Simulation summary

optB88-vdW gives Pb3Si3CGe5 (P3m1) a cell volume per atom of 25 Å³/atom.
GGA-PBEsol gives PtIr3Ge4 (Pm) a cell volume per atom of 16 Å³/atom.
SevenNet-l3i5 (machine-learned potential) predicts that FePt2Ni (P4/mmm) has a cell volume per atom of 14 Å³/atom.
SevenNet-l3i5 (machine-learned potential) predicts that CrCoTe2 (P-3m1) has a cell volume per atom of 20 Å³/atom.
DFT-LDA predicts that Sb4S3Te3 (C2/m) (+1% biaxial strain in the (001) plane) has a cell volume per atom of 29 Å³/atom.
PET-OMat-S (machine-learned potential) predicts that half-Heusler TiCoSb (-2.4% biaxial strain in the (111) plane) has a cell volume per atom of 17 Å³/atom.
GGA-PBEsol gives NbSiC2 (P3m1) (+2% biaxial strain in the (0001) plane) a cell volume per atom of 12 Å³/atom.
GGA-PBE predicts that ordered Hg0.5Mg0.5S (P3m1) has a cell volume per atom of 25 Å³/atom.
GGA-PBEsol gives BaPbHf2O6 (P4/mmm) a cell volume per atom of 14 Å³/atom.
PET-OMAD-S (machine-learned potential) gives ordered HgS0.25Se0.25Te0.5 (P3m1) a cell volume per atom of 31 Å³/atom.
GGA-PBE predicts that Sn2GeC (P-4m2) has a cell volume per atom of 23 Å³/atom.
GGA-PBE predicts that Li4NCl (R-3m) (-2% biaxial strain in the (0001) plane) has a cell volume per atom of 12 Å³/atom.
MACE-MPA-0 (machine-learned potential) gives Sr2TiSnO6 (P4mm) a cell volume per atom of 13 Å³/atom.
GGA-PBEsol predicts that Ta2NbN3 (Imm2) has a cell volume per atom of 11 Å³/atom.
r²SCAN predicts that Pb3WS6 (Fm-3m) has a cell volume per atom of 26 Å³/atom.
GGA-PBE gives ordered Sn0.25Si0.75O2 (P2/m) a cell volume per atom of 9 Å³/atom.
PET-OMAD-S+D3(BJ) (machine-learned potential) gives Al3P2Sb (P3m1) a cell volume per atom of 22 Å³/atom.
CHGNet 0.3.0 (machine-learned potential) gives Hf3Ge2 (P4/mbm) (-3% biaxial strain in the (110) plane) a cell volume per atom of 19 Å³/atom.
SevenNet-l3i5 (machine-learned potential) gives ordered Al0.25In0.5Ga0.25As (P-42m) (+0.8% uniaxial strain along [001]) a cell volume per atom of 27 Å³/atom.
GGA-PBEsol gives In2GaAlN4 (Pc) (-0.8% biaxial strain in the (001) plane) a cell volume per atom of 13 Å³/atom.
PET-OMat-S (machine-learned potential) predicts that Ba2YInSe5 (Cmc21) (+3% biaxial strain in the (001) plane) has a cell volume per atom of 32 Å³/atom. In the lab, unstrained Ba2YInSe5 (Cmc21) shows a volume of 29.37 Å³/atom (153 K, diffraction).
DFT-LDA predicts that chalcopyrite CuTlSe2 (-1.5% biaxial strain in the (110) plane) has a cell volume per atom of 24 Å³/atom. When unstrained CuTlSe2 (I-42d) is measured, the volume is 24.81 Å³/atom (diffraction).
GGA-PBE gives AlSb (Cmcm) (remark: doubtful: it relaxed to a cell whose proportions differ from the given one's by over 8%) a cell volume per atom of 24 Å³/atom. As measured, AlSb (F-43m) has a volume of 28.86 Å³/atom (diffraction).
SevenNet-0+D3(BJ) (machine-learned potential) predicts that LiBaGaF6 (P-31c) (+0.5% uniaxial strain along [0001]) has a cell volume per atom of 15 Å³/atom.